DFT results

| crystal | symmetry | system | functional | result | measured |
|---|---|---|---|---|---|
| CoPtAgAl3 | I4/mmm | on the lattice of CoNiAgAl3 | PBEsol+SOC | D(E) averaged from about 0.4 eV below to about 0.4 eV above EF 0.401 states/eV per atom; highest spin magnetic moment among all atomic sites 0.633 μ_B; maximum magnitude of the site-projected orbital moment 0.016 μ_B | - |
| Ta-V-Rh-Ni compound TaV2Rh3Ni6 | C2/m, No. 12 | +4.5% biaxial strain in the (100) plane | HISS | D(E) averaged from about 0.4 eV below to about 0.4 eV above EF 0.425 states/eV per atom | - |
| Ba-Pb compound BaPb3 | R-3m, No. 166 | +1.6% biaxial strain in the (0001) plane, other dimensions held | MS2 | D(E) averaged from about 0.4 eV below to about 0.4 eV above EF 0.509 states/eV per atom | - |
| strontium cobalt palladium oxide (SrCoPdO6) | P-31c, No. 163 | - | r²SCAN | D(E) averaged from about 0.4 eV below to about 0.4 eV above EF 0.461 states/eV per atom; spin polarization ratio near the Fermi energy -85.52 %; highest spin magnetic moment among all atomic sites 1.205 μ_B; configurational energy (P312 ordering taken as zero) -0.438 meV atom⁻¹ | - |
| Re-Ni-Al compound ReNi5Al | P4/mmm, No. 123 | on the lattice of MnNi5Al | TM | D(E) averaged from about 0.4 eV below to about 0.4 eV above EF 0.881 states/eV per atom | - |
| LuPd3Au | P-1 | - | r²SCAN | D(E) averaged from about 0.4 eV below to about 0.4 eV above EF 0.493 states/eV per atom; configurational energy (Cm ordering taken as zero) 12.87 meV atom⁻¹ | - |
| Sn3VS3Se5 | P3m1, No. 156 | - | r2SCAN+D3(BJ) | D(E) averaged from about 0.4 eV below to about 0.4 eV above EF 0.392 states/eV per atom; spin polarization ratio near the Fermi energy 18.93 %; highest spin magnetic moment among all atomic sites 1.720 μ_B | - |
| tantalum niobium tungsten carbide (Ta3NbW2C3) | P3m1, No. 156 | P3m1 order with 12% unlike pairs | r2SCAN+SOC | D(E) averaged from about 0.4 eV below to about 0.4 eV above EF 0.326 states/eV per atom; total energy minus that of the P3m1 configuration in which 0% of pairs are unlike -9.155 meV atom⁻¹ | - |
| Nb6C5N | P-31m, No. 162 | - | LDA (VWN) | D(E) averaged from about 0.4 eV below to about 0.4 eV above EF 0.438 states/eV per atom | - |
| uranium palladium silicide (UPd2Si2) | I4/mmm, No. 139 | - | HSE | D(E) averaged from about 0.4 eV below to about 0.4 eV above EF 0.594 states/eV per atom; highest spin magnetic moment among all atomic sites 2.404 μ_B | ordered moment = 2.2 μB (for U, give or take 0.1, at 5 K, by neutron diffraction, on a single crystal) |
| AgC2S2O6F6 (silver(II) trifluoromethanesulfonate) | P-1, No. 2 | - | r2SCAN+D3(BJ) | D(E) averaged from about 0.4 eV below to about 0.4 eV above EF 0.136 states/eV per atom | - |
| Ag2InSeS2 | Cc, No. 9 | - | r²SCAN | D(E) averaged from about 0.4 eV below to about 0.4 eV above EF 0.481 states/eV per atom | - |